Calculated properties

Crystal  Space group  Case  Theory  Remark  Result  lab value
LuHfTaO6  Pc  -  PBE  -  E_compound − E_competing phases 37 meV/atom  -
Au4 Ho1  Pmm2  -  PBE  -  B0 115 GPa  -
F6 Fe1 Ru1  R-3  -  r²SCAN+rVV10  -  net spin moment 0.00 μB/atom  -
Co1 O4 Te1  I41md  -  r²SCAN+rVV10  -  formation energy -1.18 eV/atom  -
F4 Rb1 Ti1  P4/mmm  -  r²SCAN+rVV10  -  formation energy -3.51 eV/atom  -
Li1 Ni3  Pm-3m  -  r2SCAN  -  formation energy 0.07 eV/atom  -
Cu1 Hf1 K1 S3  Cmcm  -  PBE  -  formation energy -1.28 eV/atom  -
Co3 U1  Pm-3m  -  r2SCAN  -  V/N 13.1 Å³ per atom  -
Ge1 Ir1 Sc1  Pnma  -  PBE  -  calculated density 10.13 g cm⁻³; E_compound − E_competing phases -62 meV/atom; cohesion energy 6.00 eV/atom; total density of states (TDOS) at EF 0.29 per eV per atom  -
As2 Fe2 K1  I4/mmm  -  r2SCAN  -  formation energy -0.36 eV/atom  -
Cl2 Ho1 O2 Sc1  P21/m  -  r²SCAN+rVV10  4f moments left out  net spin moment 0.00 μB/atom  -
K2WO4  C2/m  -  r2SCAN  -  V/N 18.3 Å³ per atom  volume 18.36 Å³/atom (diffraction)
Ge3 Ir1 La1  I4mm  -  PBE  -  calculated density 8.95 g cm⁻³; E_compound − E_competing phases -73 meV/atom; cohesion energy 5.27 eV/atom; total density of states (TDOS) at EF 0.31 per eV per atom  -
Gd5Sn3  P63/mcm  -  r2SCAN  -  net spin moment 4.76 μB/atom  -
Cu4 La1 P3  P4/nmm  -  r2SCAN  -  formation energy -0.56 eV/atom  -
TlHgSbTe3  Cmcm  -  r²SCAN+rVV10  -  B0 31 GPa  -
F3 Tl1 V1  P63/mmc  -  r²SCAN+U  -  formation energy -2.52 eV/atom  -
Ag2 Cu1 F4  Cmce  -  r2SCAN  -  calculated density 6.17 g cm⁻³; cohesion energy 3.30 eV/atom  -
UAlB4  Cmmm  -  r2SCAN  -  net spin moment 0.00 μB/atom  -
La1 O6 Sb1 Sn1  P6322  -  r2SCAN  -  formation energy -2.35 eV/atom  -
Al1 As1 Cl7 Li1  P63mc  -  HSE06  -  calculated bandgap energy 5.39 eV  -
Fe1 Ge1 Ir2 Mn5  Pmn21  -  r2SCAN  -  net spin moment 0.00 μB/atom  -
C1 Sn3 Zr5  P63/mcm  -  PBEsol  -  calculated density 7.74 g cm⁻³; total density of states (TDOS) at EF 0.71 per eV per atom  -
Co2 Cs3 O5  P21/m  transition: Curie  r²SCAN+U fit to orders  -  TC^MFA (total-energy mapping) 1112 K; Curie-Weiss temperature from energy mapping -1221 K; spin-wave bandwidth from exchange constants fitted to magnetic orderings 148 meV  -